Experiment gives SnTiPd2 (Fm-3m) a = 6.335 Å (cubic MnCu2Al-type full Heusler, 300 K, powder XRD). L21 SnTiPd2 was studied in rVV10, where its unit-cell parameter a equals 6.511 Å. In the lab, CdSr2Ge2OS6 (P-421m) shows a = 9.592 Å (tetragonal). Within revPBE+D3, melilite-type CdSr2Ge2OS6 is found to have a unit-cell parameter a of 9.587 Å and a c-axis lattice parameter of 6.167 Å.